First-principles data

| Formula | Space group | Case | experiment | Functional | Remark | Result |
|---|---|---|---|---|---|---|
| fluorite-type cobalt disilicide | Fm-3m, #225 | (111)-plane biaxial strain: -0.5% | unstrained CoSi2 (Fm-3m): volume = 12.87 Å³/atom (diffraction) | DFT-LDA | - | cell volume per atom 12.2 Å^3/atom |
| AlGa2Sb3 | P3m1, #156 | - | - | DFT-LDA | - | cell volume per atom 28.1 Å^3/atom |
| Ba3O2Se | I4/mmm, #139 | - | - | vdW-DF-cx | - | theoretical bandgap energy 1.90 eV |
| MgSeSnTe | R3m, #160 | - | - | PET-OMAD-S (machine-learned potential) | - | compression modulus 47 GPa |
| double perovskite AgCs2F6In | - | - | - | DFT (PBEsol) | - | electron effective mass 0.42 m0 |
| KLi7O4 | P-43m, #215 | - | - | DFT (PBEsol) | - | orientationally averaged effective hole mass (harmonic average) 3.288 m0 |
| Co2FeNi | R-3m, #166 | - | - | r2SCAN+rVV10 | - | theoretical bandgap energy 0.00 eV |
| AlCuRh | P3m1, #156 | at a pressure of 9 GPa | - | DFT (PBEsol) | - | N(E) within ~0.2 eV of EF 0.431 states/eV per atom; average band velocity magnitude at EF 5.746 10⁵ m/s |
| CoNiO4 | - | atomically thin sheet | - | r2SCAN meta-GGA | - | valence band maximum below the vacuum level 8.19 eV |
| titania | P3221, #154 | (0001) biaxial strain, ε∥ = +1.5%, ε⊥ = 0 | unstrained TiO2 (anatase, I41/amd): electron mass = 1 m_e (approximate) | GFN1-xTB (tight binding) | doubtful | electron effective mass 2.03 m0 |
| C4Ta3W | C2/c, #15 | uniaxial strain ε = -0.8% along [100] | - | DFT-LDA | - | unit-cell edge length a 10.68 angstrom; unit-cell edge length b 6.248 angstrom; c 5.400 angstrom; ρ 15.15 g/cc; average nearest-neighbour interatomic distance 2.181 angstrom; minimum first-shell coordination distance d_min of Ta 2.177 angstrom |
| CO4Si | F-43m, #216 | - | - | DFT (PBEsol) | doubtful | orientationally averaged effective hole mass (harmonic average) 1.416 m0 |
| CoCu | C2/m | +3.38% shear strain between [001] and [010] | - | PET-OMat-S (machine-learned potential) | - | strain energy 2.383 meV atom⁻¹; stress in shear 1.979 GPa |
| lead scandium tantalate | Pmm2, #25 | lattice parameters set to Ba2ScTaO6 values | - | HSE06 hybrid DFT | - | theoretical bandgap energy 3.46 eV |
| Ge3Ir3PdSi | Pm, #6 | - | - | DFT-LDA | - | theoretical bandgap energy 0.00 eV |
| wurtzite aluminum arsenide | - | (10-10)-plane biaxial strain: +3.6% | unstrained AlAs (F-43m): volume = 22.67 Å³/atom (diffraction) | r2SCAN meta-GGA | - | cell volume per atom 24.1 Å^3/atom |